DFT results

Task: estimate the PBE0 result for Pt4 S10 Ti1 in P-3m1, trigonal.
Answer: computed largest gap near E_F 1.337 eV and computed HOMO-LUMO gap 1.337 eV

Task: estimate the optB86b-vdW result for Au substituting for Ta in ferroelectric LiTaO3 in R3c (1 in 14).
Answer: computed largest gap near E_F 1.972 eV and computed HOMO-LUMO gap 1.972 eV
Experimentally, undoped LiTaO3 (R3c) has a band gap of 4.8 eV.

Task: estimate the AM05 result for F6 La1 Na1 Sr1 in P3, trigonal.
Answer: computed largest gap near E_F 6.648 eV and computed HOMO-LUMO gap 6.648 eV

Q: What does HSE06 give for a neutral N vacancy defect in gallium(III) nitride in P42/mnm, tetragonal (simulation box of 32 atoms)?
A: The computed largest gap near E_F is 3.176 eV and the computed HOMO-LUMO gap is 0.000 eV.
In the lab, undoped GaN (P63mc) shows a band gap of 3.39 eV (bulk).

Task: estimate the DD-RSH-CAM result for Al6 As3 P2 Sb1 in P3m1, trigonal.
Answer: computed largest gap near E_F 1.171 eV and computed HOMO-LUMO gap 1.171 eV

Q: What does r2SCAN+rVV10 give for Ba1 Li2 Mn1 O8 V2 in P-3, trigonal?
A: The computed largest gap near E_F is 2.280 eV and the computed HOMO-LUMO gap is 2.280 eV.

Task: estimate the HSE06 result for Ni substituting for Sc in wolframite-type ScNbO4 in P2/c (1 in 4).
Answer: computed largest gap near E_F 1.935 eV, computed HOMO-LUMO gap 1.935 eV, total spin moment m_s of the cell 3 μB and maximum atom-resolved spin moment 2.175 μB
Experiment gives undoped ScNbO4 (monoclinic wolframite-type, P2/c) a band gap of 4.8 eV (powder, UV-vis diffuse reflectance).

Q: What does HSE06 give for In replacing Tl in Br6 Ge1 Sc1 Tl1 in P312, trigonal (1 in every 6 substituted)?
A: The computed largest gap near E_F is 3.468 eV and the computed HOMO-LUMO gap is 3.468 eV.

Task: estimate the HSE12s result for Sb replacing Bi in Bi1 O6 Pb2 Sc1 in P21/c, monoclinic (1 in every 4 substituted).
Answer: computed largest gap near E_F 2.658 eV and computed HOMO-LUMO gap 2.658 eV

Task: estimate the OFR2 result for Se4 Sn1 Tl2 Zn1 in I-42m, tetragonal.
Answer: computed largest gap near E_F 0.716 eV and computed HOMO-LUMO gap 0.716 eV

Q: What does PBEsol0 give for wurtzite-stannite Cu2CdSiS4?
A: The computed largest gap near E_F is 2.946 eV and the computed HOMO-LUMO gap is 2.946 eV.
Experimentally, it has a band gap of 2.45 eV (wurtz-stannite, 300 K, indirect).

Task: estimate the RS-DDH result for ilmenite NiTiO3 in R-3 (remark: not the ground state).
Answer: computed largest gap near E_F 3.341 eV, computed HOMO-LUMO gap 3.341 eV and maximum atom-resolved spin moment 1.697 μB
Measurements on NiTiO3 (R-3) find an ordered moment of 2.2 μB (trigonal, for Ni, 4.2 K).

Q: What does DD-RSH-CAM give for a neutral Ti vacancy defect in O4 Pb1 Ti1 in I41md, tetragonal (simulation box of 24 atoms) (remark: doubtful)?
A: The computed largest gap near E_F is 1.294 eV and the computed HOMO-LUMO gap is 1.294 eV.

Q: What does PBEsol give for a neutral Cu self-interstitial in Cu2 I4 Zn1 in I-42m, tetragonal (simulation box of 35 atoms)?
A: The computed largest gap near E_F is 1.192 eV and the computed HOMO-LUMO gap is 0.000 eV.
When Cu2 I4 Zn1 (I-42m) is measured, the band gap is 3.1 eV (film, optical absorption).

Task: estimate the B1WC result for Te replacing Se in Mg2 S1 Se2 Zn1 in Cmc21, orthorhombic (1 in every 16 substituted).
Answer: computed largest gap near E_F 3.354 eV and computed HOMO-LUMO gap 3.354 eV

Task: estimate the HSE06 result for As replacing Te (site 6 of 7) in Cd5 Mg2 Te7 in R3m, rhombohedral (1 in every 21 substituted).
Answer: computed largest gap near E_F 1.671 eV and computed HOMO-LUMO gap 0.000 eV

Q: What does M06-SX give for LiLaC2O6 in C2/c?
A: The computed largest gap near E_F is 7.785 eV and the computed HOMO-LUMO gap is 7.785 eV.

Q: What does LDA give for a neutral Cd vacancy defect (site 3 of 5) in Cd5 Pb1 S3 Se3 in Cm, monoclinic (simulation box of 36 atoms) (remark: doubtful: the moment doesn't fit the electron count, so bands are partly filled on this k-mesh)?
A: The computed largest gap near E_F is 0.336 eV and the computed HOMO-LUMO gap is 0.000 eV.

Q: What does PBEsol give for Si replacing In (site 1 of 2) in In2 Mn1 O6 Zn1 in R3, rhombohedral (1 in every 8 substituted)?
A: The computed largest gap near E_F is 1.553 eV and the computed HOMO-LUMO gap is 0.000 eV.

Q: What does HSE06 give for Cl substituting for S (4-fold site) in NaAsS2 in Cc (1 in 16) (remark: doubtful)?
A: The computed largest gap near E_F is 1.037 eV.
In the lab, undoped NaAsS2 (P21/c) shows a band gap of 2.23 eV.

Task: estimate the DD-r2SCANH result for Hf1 Mo1 O10 V2 in Pmn21, orthorhombic.
Answer: computed largest gap near E_F 4.420 eV and computed HOMO-LUMO gap 4.420 eV

Q: What does LDA give for Re replacing Li (site 1 of 2) in hexagonal lithium peroxide (1 in every 16 substituted)?
A: The computed largest gap near E_F is 1.536 eV and the computed HOMO-LUMO gap is 1.015 eV.
Experimentally, undoped LiO (P63/mmc) has an optical gap of 3.0 eV (powder, 295 K, UV/Vis diffuse reflectance).

Q: What does HSE06 give for Sr replacing K in cubic potassium tantalum oxide (doped with 12.5% strontium)?
A: The computed largest gap near E_F is 3.583 eV and the computed HOMO-LUMO gap is 0.000 eV.
When undoped KTaO3 (Pm-3m) is measured, the band gap is 3.5 eV (powder, diffuse reflectance).

Q: What does PBEsol give for Bi replacing Te (next to 2 Cd and 2 Zn) in ordered Cd0.25Zn0.75Te in P-4m2, tetragonal (1 in every 16 substituted)?
A: The computed largest gap near E_F is 0.562 eV and the computed HOMO-LUMO gap is 0.000 eV.

Task: estimate the rSCAN result for N substituting for O (site 4 of 4) in ScTaO4 in P21 (12.5% N) (remark: doubtful).
Answer: computed largest gap near E_F 1.434 eV

Q: What does HSE12 give for silicon-III?
A: The computed largest gap near E_F is 0.284 eV and the computed HOMO-LUMO gap is 0.284 eV.
In experiments on it, the band gap is 0.03 eV (BC8, direct).

Task: estimate the r²SCAN result for a neutral K vacancy defect in As2 Cs2 Hg1 K2 in R-3m, rhombohedral (simulation box of 28 atoms).
Answer: computed largest gap near E_F 0.934 eV and computed HOMO-LUMO gap 0.000 eV

Q: What does HSE06 give for Al replacing Cd in Cd1 F7 Rb1 Zr1 in Cmcm, orthorhombic (1 in every 4 substituted)?
A: The computed largest gap near E_F is 6.174 eV and the computed HOMO-LUMO gap is 0.000 eV.

Task: estimate the PBEsol result for Zr replacing Ti in Cr2 Ni1 O6 Ti1 in R3, rhombohedral (1 in every 4 substituted).
Answer: computed largest gap near E_F 0.620 eV and computed HOMO-LUMO gap 0.620 eV

Q: What does HSE06 give for a neutral Hf vacancy defect in Hf1 In2 Se3 in P21/m, monoclinic (simulation box of 48 atoms)?
A: The computed largest gap near E_F is 0.643 eV.

Task: estimate the HSE06 result for spinel cadmium indate in Fd-3m, cubic.
Answer: computed largest gap near E_F 2.542 eV and computed HOMO-LUMO gap 2.542 eV

Q: What does r2SCAN-L give for a neutral O interstitial in Hf5SSe9 in P3m1 (45-atom cell)?
A: The computed largest gap near E_F is 0.464 eV and the computed HOMO-LUMO gap is 0.464 eV.